Calculated properties

Pb3SnTi2O9 (space group P4/mmm)
functional: DFT-PBE
harmonic average of the effective mass of holes over crystal directions: 0.467 m_e

rhombohedral bismuth ferrite (space group R3c, no. 161), under an applied pressure of 5 GPa
functional: CHGNet 0.3.0 (machine-learned potential)
V/N: 12.1 A^3/atom
lab value: BiFeO3 (R3c) at ambient pressure: volume 12.36 Å³/atom (296 K, diffraction)